Formula & Theory & Atomic volume [Å³ per atom] & lab value \\
\hline
A15 Nb$_{3}$Pb & PBE+D3 & 19 & volume 18.96 Å³/atom (diffraction) \\